C6H8I4N4Pb (C2/c): theory against experiment

Volume. Calculations give 17.01 Å³/atom with r2SCAN+rVV10. In the lab it is 17.26 Å³/atom (223 K, diffraction).